Calculated properties

Task: estimate the r²SCAN result for LaCoFeO6 (P312).
Answer: heat of formation -1.95 eV/atom

Task: estimate the PET-OMat, harmonic (on a structure that the potential relaxed and DFT didn't) result for manganese(II) oxide (MnO) (P42/mnm).
Answer: lowest Γ-point optical phonon frequency from a machine-learned potential (negative if imaginary) 50 cm⁻¹, highest Γ-point phonon frequency without LO-TO splitting (machine-learning potential) 501 cm⁻¹, minimum phonon frequency over cell-doubling q-points with a machine-learned interatomic potential (negative values denote imaginary frequencies) 66 cm⁻¹, imaginary soft-mode frequency from an ML potential (most negative value, 0 if none) 0 cm⁻¹, phonon ω_max (MLIP) 546 cm⁻¹ and average phonon frequency from a machine-learning interatomic potential 284 cm⁻¹
When MnO (Fm-3m) is measured, the highest zone-centre phonon is 267 cm⁻¹ (295 K, infrared reflectivity).

Task: estimate the HSE06 result for AlPO4 (I-4).
Answer: theoretical E_gap 7.66 eV
In experiments on AlPO4 (phase not stated), the optical gap is 8.1 eV.

Q: What does r²SCAN give for SrZnO2 (P4/nmm)?
A: The crystal density is 4.90 g cm⁻³ and the cohesive energy (E_coh) is 4.30 eV/atom.